Task: estimate the BEEF-vdW result for intermetallic YLaInSn (space group F$\bar{4}$3m) (remark: without LO-TO splitting).
Answer: highest optical phonon frequency at Γ 116 cm⁻¹

Q: What does HSE06 give for Ni3Zn (space group P4/mmm)?
A: The theoretical bandgap energy is 0.0 eV.

Task: estimate the PBEsol result for chalcopyrite ZnGeAs$_{2}$.
Answer: average volume per atom 22 Å3/atom
In the lab, ZnGeAs2 (I-42d) shows a volume of 22.40 Å³/atom (diffraction).

Task: estimate the PBEsol+DMFT result for intermetallic Fe$_{3}$Pt$_{6}$MnNi$_{2}$ (space group C2/m) (remark: not the ground state).
Answer: largest local d moment surviving at long times in the paramagnet 3.794 μB and max. instantaneous d moment 3.923 μB

Task: estimate the HSEsol result for titanium telluride (TiTe$_{2}$) (space group Fd$\bar{3}$m) (remark: without LO-TO splitting).
Answer: highest optical phonon frequency at Γ 272 cm⁻¹

Q: What does r2SCAN+D3(BJ)-ATM give for Lu$_{2}$SbTe (space group C2/m)?
A: The average volume per atom is 27 Å3/atom.

Q: What does PBEsol give for intermetallic HfZrLi$_{2}$ (space group P4mm) (same cell size and shape as HfZrAg$_{2}$)?
A: The near-Fermi-level density of states (DOS, window half-width ≈ 0.2 eV) is 0.754 states/eV per atom and the ⟨v$_{F}$⟩ is 3.577 10⁵ m/s.

Q: What does BLYP give for lanthanum lutetium selenide (LaLuSe$_{3}$) (space group Pnma)?
A: The theoretical bandgap energy is 1.8 eV.

Task: estimate the PBEsol result for Cd5S4Te (space group I-4).
Answer: theoretical bandgap energy 0.9 eV
Measurements on CdS0.8Te0.2 (alloy, wurtzite, P63mc) find an optical gap of 2.0 eV (film, direct allowed transition, optical transmission).

Q: What does PBEsol give for Cu$_{2}$CdSiS$_{4}$ (space group Pmn2$_{1}$) (ε = +1.5% along [010], all other strain components zero)?
A: The energy relative to the unstrained structure is 1.555 meV atom⁻¹ and the uniaxial tensile stress (negative in compression) is 1.765 GPa.

Task: estimate the PET-OMAD-S (machine-learned potential) result for BeCu$_{4}$S$_{4}$Te (space group R3m) (remark: without LO-TO splitting).
Answer: highest optical phonon frequency at Γ 527 cm⁻¹

Task: estimate the LDA result for scandium tantalum oxide (ScTaO$_{4}$) (space group Cmmm).
Answer: average volume per atom 12 Å3/atom

Q: What does r2SCAN+D3(BJ) give for Sr3Al2As4 (space group C2/c) (at 1.5 GPa)?
A: The low-frequency dielectric constant is 14.

Task: estimate the SevenNet-0 (machine-learned potential) result for intermetallic Ag$_{8}$In$_{3}$Sn (space group Imm2).
Answer: E$_{f}$ 0.0 eV atom⁻¹

Q: What does PBEsol give for Al$_{2}$AsSb (space group R$\bar{3}$m)?
A: The elastic stiffness coefficient c$_{13}$ is 53.36 GPa, the elastic stiffness coefficient c$_{33}$ is 131.0 GPa, the elastic stiffness coefficient c$_{44}$ is 45.48 GPa, the ν (Hill average) is 0.300, the v$_{L}$ (polycrystal) is 4.964 km s⁻¹ and the polycrystalline transverse sound velocity is 2.655 km s⁻¹.

Task: estimate the HSE12s result for RbFeSe2 (space group C2/c) (-0.8% biaxial strain in the (010) plane).
Answer: magnetization M 0.0 μ_B/atom